{"formula": "TiVGeC", "sg": "P-3m1", "xc": "r²SCAN", "modulus of rigidity (G) [GPa]": 121, "tensile modulus [GPa]": 298}
{"formula": "SrMnP₂O₇", "sg": "P2₁/c, monoclinic", "xc": "r2SCAN+U", "modulus of rigidity (G) [GPa]": 37, "tensile modulus [GPa]": 94}
{"formula": "Ag6ZnAl", "sg": "P-6m2", "xc": "r²SCAN", "modulus of rigidity (G) [GPa]": 24, "tensile modulus [GPa]": 66}
{"formula": "Bi₅Ir₂O₁₂", "sg": "C2/m, monoclinic", "xc": "r²SCAN", "modulus of rigidity (G) [GPa]": 48, "tensile modulus [GPa]": 127}
{"formula": "K₂NaVOF₅", "sg": "I4mm, tetragonal", "xc": "r2SCAN+U", "modulus of rigidity (G) [GPa]": 30, "tensile modulus [GPa]": 76}
{"formula": "Zr6CoBi2", "sg": "P-62m", "xc": "r²SCAN", "modulus of rigidity (G) [GPa]": 63, "tensile modulus [GPa]": 160}
{"formula": "Al₅C₃N", "sg": "P6₃/mmc, hexagonal", "xc": "r²SCAN", "modulus of rigidity (G) [GPa]": 124, "tensile modulus [GPa]": 303}
{"formula": "FeCo₄Al₃", "sg": "R3̄m, rhombohedral", "xc": "r²SCAN", "modulus of rigidity (G) [GPa]": 107, "tensile modulus [GPa]": 270}
{"formula": "Li4Fe3GaO8", "sg": "P-4m2", "xc": "r2SCAN+U", "modulus of rigidity (G) [GPa]": 91, "tensile modulus [GPa]": 224}
{"formula": "G-phase Ti₆Ni₇Al₁₆", "xc": "r²SCAN", "modulus of rigidity (G) [GPa]": 103, "tensile modulus [GPa]": 250}
{"formula": "BeB12C2", "sg": "R-3m", "xc": "r²SCAN", "modulus of rigidity (G) [GPa]": 180, "tensile modulus [GPa]": 428}
{"formula": "NbV₃O₈", "sg": "Cm, monoclinic", "xc": "r²SCAN", "modulus of rigidity (G) [GPa]": 56, "tensile modulus [GPa]": 151}
{"formula": "AgAsSe", "sg": "Pnma, orthorhombic", "xc": "r²SCAN", "modulus of rigidity (G) [GPa]": 11, "tensile modulus [GPa]": 29.6}
{"formula": "BaCuScS₃", "sg": "Cmcm, orthorhombic", "xc": "r²SCAN", "modulus of rigidity (G) [GPa]": 39, "tensile modulus [GPa]": 98}
{"formula": "K2Cu3Ge5O14", "sg": "P-1", "xc": "r2SCAN+U", "modulus of rigidity (G) [GPa]": 34, "tensile modulus [GPa]": 87}
{"formula": "Ag₄ZrSe₄", "sg": "I4̄2m, tetragonal", "xc": "r²SCAN", "modulus of rigidity (G) [GPa]": 14, "tensile modulus [GPa]": 37}
{"formula": "Cu2O", "sg": "Pn-3m", "experiment": "shear modulus = 10.35 GPa (cuprite), Young's modulus = 30.1 GPa", "xc": "r²SCAN", "modulus of rigidity (G) [GPa]": 8, "tensile modulus [GPa]": 22}
{"formula": "Al₂GeS", "sg": "I4̄2d, tetragonal", "xc": "r²SCAN", "modulus of rigidity (G) [GPa]": 38, "tensile modulus [GPa]": 97}
{"formula": "Ba₃Y₂O₅F₂", "sg": "I4/mmm, tetragonal", "xc": "r²SCAN", "modulus of rigidity (G) [GPa]": 38, "tensile modulus [GPa]": 100}
{"formula": "Ti3GaC", "sg": "Pm-3m", "xc": "r²SCAN", "modulus of rigidity (G) [GPa]": 105, "tensile modulus [GPa]": 260}
{"formula": "Li2MgSnSe4", "sg": "I-4", "xc": "r²SCAN", "modulus of rigidity (G) [GPa]": 14, "tensile modulus [GPa]": 37}
{"formula": "Mg₂CdSe₃", "sg": "Cc, monoclinic", "xc": "r²SCAN", "modulus of rigidity (G) [GPa]": 17, "tensile modulus [GPa]": 45}
{"formula": "Sc₃SiTe₂", "sg": "C2/m, monoclinic", "xc": "r2SCAN+rVV10", "modulus of rigidity (G) [GPa]": 46, "tensile modulus [GPa]": 114}
{"formula": "Ca₇Ge₃N₂", "sg": "I4/mmm, tetragonal", "xc": "r²SCAN", "modulus of rigidity (G) [GPa]": 23, "tensile modulus [GPa]": 60}